Calculated properties

According to PBEsol, tetragonal NiFeO2 [P4/mmm, no. 123] has a density of states N(E) averaged over approximately EF ± 0.2 eV of 0.890 states/eV per atom, an average vF of 2.059 10⁵ m/s, a spin polarization near EF of -57.35 % and a highest spin magnetic moment among all atomic sites of 3.544 Bohr magnetons.

At the mBJ level, KBe2BO3F2 [R32] (+1.6% uniaxial strain along [11-20]) shows a harmonic average of the effective mass of holes over crystal directions of 4.088 mₑ.

According to PBEsol, CoPdCu [P-3m1] (-0.75% biaxial strain in the (0001) plane) has a volume per atom of 12 Å^3/atom.

According to PBE, SnSi5C6 [P3m1] has a harmonic average of the effective mass of holes over crystal directions of 0.618 mₑ, a G_VRH of 154.8 GPa, a Hill-averaged Young's modulus of 365.9 GPa, an elastic stiffness constant C11 of 417.2 GPa and an elastic stiffness constant C12 of 95.38 GPa.

According to PBE, monoclinic ordered InAl0.5Ga0.5S3 [Cm, no. 8] has a volume per atom of 22 Å^3/atom.

According to r²SCAN, Ta3Al5 [P4/mmm] has a formation energy of -0.3 eV/atom.

According to PET-MAD-S 1.6+D3(BJ) (machine-learned potential), rhombohedral ordered GaTe0.25Se0.5S0.25 [R3m, no. 160] has a bulk modulus K of 32 GPa.

At the BLYP+D3(BJ) level, trigonal ordered Mg0.5Cd0.25Zn0.25Se [P3m1, no. 156] shows a Debye temperature from elastic wave velocities of 214.3 K.

At the r²SCAN level, tetragonal NiRuGdSi2 [I-4m2, no. 119] (ε = +2.25% along [001], all other strain components zero) shows a density of states N(E) averaged over approximately EF ± 0.2 eV of 0.433 states/eV per atom, a spin polarization near EF of 4.06 % and a highest spin magnetic moment among all atomic sites of 6.839 Bohr magnetons.

At the PBEsol level, orthorhombic TiHfMgO5 [Amm2, no. 38] (ε = -3.6% along [001], all other strain components zero) (remark: doubtful) shows a conduction-band effective mass of 2.89 mₑ.

According to PBEsol, Pb2SiSe4 [P21/c] (-1.5% biaxial strain in the (001) plane) has a lattice parameter a of 8.333 Å, a b of 7.029 Å, a lattice constant c of 13.75 Å, a calculated density of 6.557 g/cm³, a mean nearest-neighbour distance of 2.470 Å and a shortest Se–neighbor distance in the first coordination shell of 2.277 Å. When Pb2SiSe4 (P21/c) is measured, a = 8.567, b = 7.074, c = 13.616 Å (diffraction, on the paper's own axes).

According to PBE+U, orthorhombic V4HfPb5O15 [Pmm2, no. 25] has a highest spin magnetic moment among all atomic sites of 1.030 Bohr magnetons.